Calculated properties

trigonal ordered Mg0.75Zn0.25O (P3m1) by rigid-ion Morse (force field) => atomic volume 12.0 Å3/atom
hexagonal B3Co4Fe3Lu2 (P6/mmm) by GGA-PBE => calculated k-mesh bandgap (can be wider than the actual bandgap, values under 0.1 eV given as 0) 0.00 eV
hexagonal ordered Ta0.5Nb0.5N (P-6m2) by GGA-PBE (remark: doubtful) => density of electronic states g(E) within roughly 0.2 eV on either side of the Fermi level 0.067 states/eV per atom
cubic Mg4N4Zr (P-43m), biaxially strained by +1% in the (001) plane by PBE0@PBE => calculated bandgap 4.11 eV
orthorhombic Cu2Mn (Pnma) by SevenNet-0 (machine-learned potential) (remark: doubtful: it relaxed to a cell whose proportions differ from the given one's by over 8%) => lowest optical-branch frequency at the BZ center (negative for an imaginary mode) 27.97 cm-1
trigonal ordered Sn0.5Ge0.5 (P3m1), biaxially strained by +1.2% in the (0001) plane by AM05 => density of electronic states g(E) within roughly 0.2 eV on either side of the Fermi level 0.080 states/eV per atom
Sc3AlB2N6 (Amm2) by DFT-LDA => calculated Eg^dir 0.603 eV
orthorhombic F2Pb, biaxially strained by +2.4% in the (001) plane by GGA-PBEsol => orientationally averaged effective hole mass (harmonic average) 1.833 mₑ, strain energy 3.683 meV per atom, avg. in-plane stress (+ = tension) 1.896 GPa
1T-PtSe2, pressure: 1.5 GPa by PBE+D3(BJ) => atomic volume 19.3 Å3/atom [experiment: PtSe2 (P-3m1) at ambient pressure: volume = 20.18 Å³/atom (diffraction)]
theta-Al2O3 by HSE06@PBE => calculated Eg^dir 6.794 eV [experiment: Al2O3 (α, R-3c): band gap = 8.8 eV (direct)]
PtNi3Ge4 (P4/mmm), at 15 GPa by GGA-PBEsol => a 2.868 angstrom, unit cell dimension c 11.96 angstrom, volumetric mass density 11.17 g/cm3, mean NN distance 2.496 angstrom, minimum first-shell distance around Ge 2.463 angstrom, maximum first-shell bond length around germanium 3.420 angstrom
cubic LaN4Sc3 (Pm-3m), ordered Imma structure with 50% unlike-atom pairs by GGA-PBE => atomic volume 13.6 Å3/atom